orthorhombic Cs₂AgAs (space group Cmcm, No. 63) by DFT-PBEsol (remark: doubtful) => static dielectric constant κ 13.0
rhombohedral Cs₃PS₃ (space group R3m, No. 160), uniaxial strain ∥ [1-100]: +0.75% by DFT-r2SCAN => average lateral strain -0.169 %
monoclinic VPtSSe₃ (space group Pm, No. 6) by OFR2 => calculated electronic band gap 0.00 eV
BAl3P3As (space group P3m1) by DFT-r2SCAN => theoretical density 2.843 g cm⁻³, average nearest-neighbour interatomic distance 2.244 angstrom, a 3.740 angstrom, unit cell dimension c 12.52 angstrom, avg. NN distance at the B site (4 neighbors) 2.186 angstrom
YScTa (space group I4mm) by DFT-PBEsol => heat of formation 0.24 eV/atom
LiNbO3-type ZnTiO₃ (space group R3c, No. 161), uniaxial strain ∥ [0001]: -4.5% by DFT-PBEsol => static dielectric constant κ 43.6 [expt.: unstrained ZnTiO3 (R-3): static permittivity = 19 (microwave dielectric resonator)]
orthorhombic Ga₅N₄As (space group Imm2, No. 44) by PET-MAD-S 1.6 (machine-learned potential) (remark: without LO-TO splitting) => highest Γ-point phonon frequency 652 cm^-1
tetragonal LaAgW₂O₈ (space group I-4, No. 82) by DFT-HSE06 => heat of formation -2.29 eV/atom
monoclinic Mg₂Zn₂SnSiO₈ (space group C2/m, No. 12) by DFT (LDA) => effective mass of electrons 0.28 m₀
gamma-GaSe, uniaxial strain ∥ [11-20]: -0.8% by HSE06+D3 => calculated electronic band gap 1.98 eV [expt.: unstrained GaSe (R3m): band gap = 2.0 eV]
rhombohedral CdSiF₆ (space group R-3, No. 148) by vdW-DF3-opt1 (remark: doubtful) => harmonic mean of the directional hole effective masses 2.526 m₀
cubic TiSiO₄ (space group F-43m, No. 216), -1.5% equibiaxial strain in (001) by PBE0 => calculated electronic band gap 6.54 eV
hexagonal NbPdGe (space group P-6m2, No. 187) by DFT-PBEsol => intrinsic resistivity at 300 K 38.5 μΩ-cm
orthorhombic ZrVN₂ (space group Pmma, No. 51), using the ZrTiN₂ cell parameters by DFT-HSE06 => total magnetic moment per atom 0.33 μB per atom
cubic MnFe₇ (space group Fm-3m, No. 225), using the MnNi₇ cell parameters by PBEsol+DMFT => largest paramagnetic-state d-shell local moment at long times 1.349 μB, maximum equal-time d-shell moment 2.475 μB, mass enhancement factor 2.399
trigonal AgAlS₂ (space group P3m1, No. 156), [0001]–[11-20] shear strain: +3.38% by PBEsol+D3(BJ) => calculated direct band gap 1.859 eV [expt.: unstrained AgAlS2 (I-42d): band gap = 3.13 eV (single crystal, room-temperature gap)]
orthorhombic HOF (space group P2₁2₁2₁, No. 19), at a pressure of 3 GPa by HSE06+D3 => longest O bond length in the first coordination shell 0.993 angstrom, relative volume variation -15.13 %
rhombohedral Be₂HgZnS₄ (space group R3m, No. 160) by DFT-HSE06 => calculated direct band gap 2.128 eV
monoclinic YTl₂BiSe₂S₂ (space group P2/m, No. 10) by HLE16 => effective mass of electrons 0.29 m₀
orthorhombic GaAl₃N₄ (space group Pmn2₁, No. 31) by PET-OMAD-S (machine-learned potential) => heat of formation -1.27 eV/atom
rhombohedral HgInPTe (space group R3m, No. 160), -1.5% equibiaxial strain in (10-10) by PET-MAD-S 1.6 (machine-learned potential) (remark: without LO-TO splitting) => highest Γ-point phonon frequency 303 cm^-1
tetragonal Ga₇As₆N (space group I-4m2, No. 119) by DFT-r2SCAN => effective mass of electrons 0.05 m₀
B1 AlN, [110]–[001] shear strain: +1.2% by CHGNet 0.3.0 (machine-learned potential) => E_strained − E_unstrained 0.821 meV per atom, shear stress 2.499 GPa
TiPd5Si4 (space group P4/mmm) by PBEsol+SOC => electronic density of states near the Fermi level (within about 0.2 eV) 0.564 states/eV per atom, largest local spin magnetic moment μ_spin 0.638 μB, largest orbital moment magnitude on any atom 0.011 μB
GaAlNAs (space group P3m1), at 9 GPa by DFT-PBEsol => volume 15.2 Å^3/atom
tetragonal GeSi₄C₅ (space group I-4m2, No. 119) by DFT-PBEsol (remark: without LO-TO splitting) => highest Γ-point phonon frequency 910 cm^-1
rhombohedral CdPb₃Se₃Te (space group R3m, No. 160) by DFT (LDA) => effective mass of electrons 0.21 m₀
tetragonal Zr₄Ta₃TiGe₄ (space group I-42m, No. 121) by DFT-PBEsol => C33 323.7 GPa, C44 87.90 GPa, Poisson's ratio from the Hill-averaged bulk and shear moduli 0.305, longitudinal acoustic velocity (polycrystalline average) 5.143 km s⁻¹, S-wave velocity of the polycrystalline material 2.725 km s⁻¹, Debye temperature ΘD from the average sound velocity 345.7 K
monoclinic CaGaAlSe₂S₂ (space group P2₁, No. 4), -1.6% equibiaxial strain in (010) by DFT-r2SCAN => strain component in the direction normal to (010) 0.857 %
tetragonal Li₂CaTiO₄ (space group I-42m, No. 121) by DFT-r2SCAN => volume 11.1 Å^3/atom
tetragonal V₅Mo₂ (space group I4/mmm, No. 139), using the Ta₅Mo₂ cell parameters by DFT-HSE06 => electronic density of states near the Fermi level (within about 0.2 eV) 1.351 states/eV per atom
monoclinic ZrTiTe₄ (space group P2/m, No. 10), +1.2% equibiaxial strain in (100) by r²SCAN+D3(BJ) => volume 29.3 Å^3/atom